GW (G0W0@PBE) run on Ge2STe (space group Cm) finished: calculated smallest valence-to-conduction band gap at the same k-point = 0.789 eV
HSE06@PBE run on trigonal WMoTe₄ (space group No. 164), +1.6% biaxial strain in the (0001) plane finished: calculated smallest valence-to-conduction band gap at the same k-point = 1.313 eV
HSE06 run on zinc-blende GaSb (space group F-43m), at 2 GPa (remark: doubtful: the step to a band edge, which was taken from another method's bands, may not hold here) finished: calculated smallest valence-to-conduction band gap at the same k-point = 1.171 eV; vs experiment: GaSb (zinc blende, F-43m) at ambient pressure: band gap 0.81 eV (0 K, temperature-dependent photoluminescence)
HSE06@PBE run on tetragonal HfO₂ (space group No. 137), -3.6% biaxial strain in the (100) plane, other dimensions held finished: calculated smallest valence-to-conduction band gap at the same k-point = 6.363 eV; vs experiment: unstrained HfO2 (phase not stated): smallest direct gap 5.9 eV
r2SCAN run on rutile GeO₂, +0.8% biaxial strain in the (001) plane finished: calculated smallest valence-to-conduction band gap at the same k-point = 2.434 eV; vs experiment: unstrained GeO2 (rutile, P42/mnm): band gap 4.68 eV
GW (G0W0@PBE) run on trigonal PbSiP₂ (space group No. 156) finished: calculated smallest valence-to-conduction band gap at the same k-point = 1.444 eV
HSE06 run on hexagonal SiC (space group No. 187), started as P-6m2 finished: calculated smallest valence-to-conduction band gap at the same k-point = 2.664 eV; vs experiment: SiC (cubic, F-43m): smallest direct gap 6.0 eV (300 K)
HSE06@PBE run on rhombohedral K₂CdSe₂O₆ (space group No. 166), -0.5% biaxial strain in the (0001) plane finished: calculated smallest valence-to-conduction band gap at the same k-point = 5.482 eV
WC run on SnSi11 (space group Cm) finished: calculated smallest valence-to-conduction band gap at the same k-point = 0.277 eV
PBEsol run on niningerite (MgS), -1% uniaxial strain along [001] finished: calculated smallest valence-to-conduction band gap at the same k-point = 3.734 eV
GW (G0W0@PBEsol) run on orthorhombic YIn₂N₃ (space group No. 71) finished: calculated smallest valence-to-conduction band gap at the same k-point = 0.911 eV
GW (G0W0@LDA) run on hexagonal BiTeCl (space group No. 186), +1.6% biaxial strain in the (0001) plane finished: calculated smallest valence-to-conduction band gap at the same k-point = 1.586 eV; vs experiment: unstrained BiTeCl (polar hexagonal layered, P63mc): band gap 0.7 eV (optical spectroscopy)
PBE0@PBE run on wurtzite AlN (space group No. 186), +3% biaxial strain in the (0001) plane finished: calculated smallest valence-to-conduction band gap at the same k-point = 5.596 eV; vs experiment: unstrained AlN (adamantine, P63mc): band gap 6.2 eV (300 K)
vdW-DF-cx run on CsRbFCl (space group P4mm), +1.5% uniaxial strain along [110] finished: calculated smallest valence-to-conduction band gap at the same k-point = 5.037 eV
PBE0 run on tetragonal AuI (space group No. 138) finished: calculated smallest valence-to-conduction band gap at the same k-point = 3.225 eV
PBEsol run on Si2GeO6 (space group C222) finished: calculated smallest valence-to-conduction band gap at the same k-point = 4.649 eV